crystal & space group & case & theory & remark & result & lab value \\
\hline
VCr & P4/nmm & 2 + 2 superlattice & PBEsol & - & ρλ product along [001] 6.116 10⁻¹⁶ Ω m² & - \\
ScGe$_{2}$SbS$_{5}$ & - & two-dimensional structure, bilayer, 180° twist, S above subsurface S & r2SCAN+SOC & - & calculated band gap E$_{g}$ 0.0 eV & - \\
TaSnC$_{2}$ & #186 & - & PET-MAD-S 1.6 (machine-learned potential) & - & volume per atom 15 A^3/atom & - \\
HfTiZr$_{2}$N$_{4}$ & #187 & superlattice, 1/1 stacking & PBEsol & - & volume per atom 11 A^3/atom & - \\
GaAlSbAs & #7 & superlattice, 2/2 stacking & PET-OMAD-S (machine-learned potential) & - & G$_{Hill}$ 31.19 GPa; Hill-averaged Young's modulus 78.90 GPa; Poisson's ratio (Hill) 0.265; Vickers hardness (empirical model) 4.709 GPa; polycrystalline P-wave velocity 4.532 km/s; transverse wave speed c$_{T}$ in a polycrystalline solid 2.563 km/s & - \\
H$_{2}$Cd$_{2}$O$_{2}$BrCl & #156 & superlattice, 3/3 stacking & LDA & doubtful: it includes the strain energy of another functional's geometry & formation energy per atom -1.3 eV atom⁻¹ & - \\
stannite Cu$_{2}$MnSnS$_{4}$ & #121 & - & RPBE & - & density of states within about 0.4 eV of the Fermi energy 0.152 states/eV per atom; near-E$_{F}$ spin polarization 12.11 %; largest local spin magnetic moment μ$_{spin}$ 4.051 μ_B & ordered moment 4.28 μB (single crystal, for Mn, 2 K, single-crystal neutron diffraction) \\
Co2AgZn & C2/m & - & PET-OMat-S (machine-learned potential) & - & volume per atom 13 A^3/atom & - \\